In$_{3}$ScAl$_{2}$N$_{6}$ (space group P31m) by hybrid DFT (HSE06) => calculated band gap 2.5 eV
ZnSn$_{3}$O$_{4}$, free-standing 2D crystal by PBEsol+U => calculated band gap 2.5 eV
rock-salt CsF, (001) biaxial strain, ε = +4.5% by HSE06@PBE => calculated band gap 7.1 eV [expt.: unstrained CsF (Fm-3m): band gap = 9.9 eV]
MgCdZnS$_{3}$ (space group P3m1) by PBE+D3 => calculated band gap 1.8 eV
Sn$_{2}$TiZrO$_{6}$ (space group P4/mmm) by DFT-PBEsol => calculated band gap 1.5 eV
SrAl$_{2}$Ge$_{2}$ (space group P$\bar{3}$m1), at the lattice parameters of SrAl$_{2}$Si$_{2}$ by PW91 => calculated band gap 0.0 eV
Nb$_{2}$Se$_{5}$ (space group Cmmm) by hybrid DFT (HSE06) => calculated band gap 0.0 eV
Bi$_{3}$SbSeTe$_{5}$ (space group Cm) by HSE06@PBE => calculated band gap 0.4 eV
HfTa2NbO8 (space group Imm2), -1% uniaxial strain along [010] by DFT (r2SCAN) => calculated band gap 0.0 eV
Mg$_{5}$In (space group P$\bar{6}$2m) by DFT (LDA) => calculated band gap 0.0 eV
MnBi$_{2}$SnO$_{6}$ (space group Cm) by hybrid DFT (HSE06) => calculated band gap 0.0 eV
GaAl$_{5}$Sb$_{3}$As$_{3}$ (space group Pm) by DFT-PBEsol => calculated band gap 0.5 eV
In$_{2}$AsBi (space group P$\bar{4}$m2), at the lattice parameters of In$_{2}$AsSb by DFT (r2SCAN) => calculated band gap 0.0 eV
Th$_{2}$PtAu$_{3}$ (space group P$\bar{6}$m2), at the lattice parameters of Th$_{2}$CoAu$_{3}$ by DFT-PBEsol => calculated band gap 0.0 eV
WMo$_{2}$ (space group Fmmm), +1.5% equibiaxial strain in (001), other strain components zero by RPBE => calculated band gap 0.0 eV
Pd$_{2}$CoNiO$_{4}$ (space group P2/m) by DFT (LDA) => calculated band gap 0.0 eV